DFT results

- hexagonal BaY$_{2}$SnSe$_{6}$ (P$\bar{6}$2m): DFT (r2SCAN) total magnetic moment per atom 0.00 μB per atom
- Mn3GaC (Pm-3m): DFT (r2SCAN) bulk elastic modulus 115 GPa
- cubic AgInCr$_{4}$Se$_{8}$ (F$\bar{4}$3m): classical Monte Carlo in a field (on HSE06's couplings and r²SCAN's moments) peak magnitude of ΔS$_{M}$ per unit volume for μ₀ΔH = 5 T 17 mJ/(cm³ K), maximum magnetocaloric entropy change per unit mass at 5 T 3.1 J/(kg K)
- Co2Ni3In (P-3m1): DFT (r2SCAN) formation enthalpy -0.02 eV per atom
- trigonal FeNbTe$_{2}$ (P3m1): DFT (r2SCAN) volumetric mass density 6.52 g/cm3, cohesive energy 4.22 eV per atom, N(E$_{F}$) 0.175 per eV per atom
- monoclinic NaNbO$_{3}$ (C2/c): DFT (r2SCAN) bulk elastic modulus 52 GPa [measured: NaNbO3 (Pbcm): bulk modulus = 157.5 GPa (298 K)]
- hexagonal Mg$_{3}$BeFe$_{8}$O$_{16}$ (P6$_{3}$mc): DFT (r2SCAN) total magnetic moment per atom 0.71 μB per atom
- hexagonal La$_{6}$Gd$_{2}$O$_{11}$ (P6$_{3}$mc): DFT (r2SCAN) min(E$_{non}$-FM) − E$_{FM}$ -40 meV per magnetic atom
- Mn2VO4 (I41/amd): r²SCAN+U mean atomic volume 11.3 Å^3/atom
- orthorhombic DyV$_{2}$O$_{4}$ (Fddd): a test of r²SCAN+U's magnetic order (no splitting calculated) HSE06 mean altermagnetic band splitting 0.000 eV
- monoclinic CeMnCl$_{3}$F$_{3}$ (Cc): r²SCAN+U formation enthalpy -2.75 eV per atom
- BaSnSb2S6 (Cc): DFT (r2SCAN) volumetric mass density 3.85 g/cm3, decomposition energy (negative if stable) 147 meV atom⁻¹, cohesive energy 3.51 eV per atom
- triclinic K$_{8}$SrCaW$_{4}$ReO$_{20}$(AsO$_{4}$) (P1): hybrid DFT (HSE06) formation enthalpy -2.19 eV per atom
- tetragonal NiScRhO$_{5}$ (I4/mmm): r²SCAN+U site magnetic moment (max.) 1.63 Bohr magnetons, volume magnetization μ$_{0M}$ 0.11 T, magnitude of the spin polarization at the Fermi level 99 %, min(E$_{non}$-FM) − E$_{FM}$ -30 meV per magnetic atom
- monoclinic Co$_{2}$Ni$_{4}$B (P2/c): DFT (r2SCAN) (remark: the magnetic order is undecided) site magnetic moment (max.) 2.01 Bohr magnetons, volume magnetization μ$_{0M}$ 0.85 T, magnitude of the spin polarization at the Fermi level 54 %, min(E$_{non}$-FM) − E$_{FM}$ 0.0 meV per magnetic atom
- AgI (Fm-3m): r²SCAN+rVV10 mean atomic volume 27.9 Å^3/atom [measured: AgI (P6mm): volume = 34.45 Å³/atom (diffraction)]
- orthorhombic BaFe$_{2}$TeO$_{6}$ (Cmc2$_{1}$): DFT (r2SCAN) volumetric mass density 5.94 g/cm3, decomposition energy (negative if stable) 71 meV atom⁻¹, cohesive energy 4.89 eV per atom
- tetragonal NdZn$_{11}$ (I4$_{1}$/amd): DFT (r2SCAN) mean atomic volume 15.5 Å^3/atom [measured: volume = 16.07 Å³/atom (diffraction)]
- cubic V$_{2}$CrFe$_{3}$Si$_{2}$ (Pn$\bar{3}$m): DFT (r2SCAN) formation enthalpy -0.33 eV per atom
- monoclinic ScGaHfO$_{5}$ (C2/c): DFT (r2SCAN) total magnetic moment per atom 0.00 μB per atom
- La2Ni2O5 (C2/c): r²SCAN+U formation enthalpy -2.55 eV per atom
- VNiGe (Pnma), (111) surface, no spin: DFT-PBEsol workfunction 4.80 eV
- rhombohedral Y$_{2}$MgZrO$_{6}$ (R3): DFT (r2SCAN) mean atomic volume 13.0 Å^3/atom
- tetragonal ordered CuI$_{0.75}$Br$_{0.25}$ (102) surface (I$\bar{4}$2m): DFT (r2SCAN) specific surface energy 0.13 J m⁻²